Calculated properties

We ran DFT (r2SCAN) on rock-salt NaCl [Fm-3m] and found that its V/N is 22.0 Å³ per atom. Experimentally, it has a volume of 22.43 Å³/atom (298 K, diffraction).